Computed values

- ordered Al0.5Ga0.5N (space group Pmc2_1): DFT-r2SCAN theoretical density 4.756 g/cm^3, avg. NN distance rNN 1.902 Å, average distance between Al and its 4 nearest neighbours 1.891 Å, average distance between Ga and its 4 nearest neighbours 1.949 Å
- beta-N4Si3, +1.5% equibiaxial strain in (0001): DFT-PBEsol calculated smallest valence-to-conduction band gap at the same k-point 4.498 eV [observed: unstrained N4Si3 (cubic spinel, Fd-3m): band gap 4.8 eV (powder, soft X-ray absorption and emission spectroscopy)]
- CaS3 (space group Aea2), -1.5% equibiaxial strain in (001): GAM (remark: without LO-TO splitting) highest Γ-point phonon frequency 542 cm-1
- InNi2Y2 (space group Immm): PET-OMat-S (machine-learned potential) enthalpy of formation -0.50 eV/atom
- Fe2GdSi2 (space group I4/mmm): DFT-r2SCAN (remark: doubtful: the cell isn't fully relaxed) volume 15.1 Å3/atom
- tetragonal BaO2 (space group I4/mmm), -3% biaxial strain in the (110) plane: evGW0@r2SCAN calculated smallest valence-to-conduction band gap at the same k-point 4.118 eV
- ordered In0.75Al0.25P (space group I-42m): DFT-r2SCAN theoretical density 4.232 g/cm^3, avg. NN distance rNN 2.445 Å, lattice parameter along the a axis 5.796 Å, c-axis lattice parameter 11.57 Å, ⟨d⟩ from the P site to its 4 NNs 2.510 Å
- InNi2Pd (space group P4/mmm): DFT-HSE06 (remark: doubtful: it relaxed to a cell whose proportions differ from the given one's by over 8%) compression modulus 162 GPa
- ordered Sn0.25Si0.25Ge0.5 (space group P3m1), pressurized to 3 GPa: PET-OMat-S (machine-learned potential) volume 24.6 Å3/atom
- Mo2Ti3 (space group R-3m): HISS calculated electronic band gap 0.00 eV
- SSiTe (space group R-3m), +0.75% equibiaxial strain in (0001): r2SCAN+D3(BJ) volume 22.8 Å3/atom
- HgMg2S6Zn3 (space group P3m1): PET-OMat-S (machine-learned potential) compression modulus 59 GPa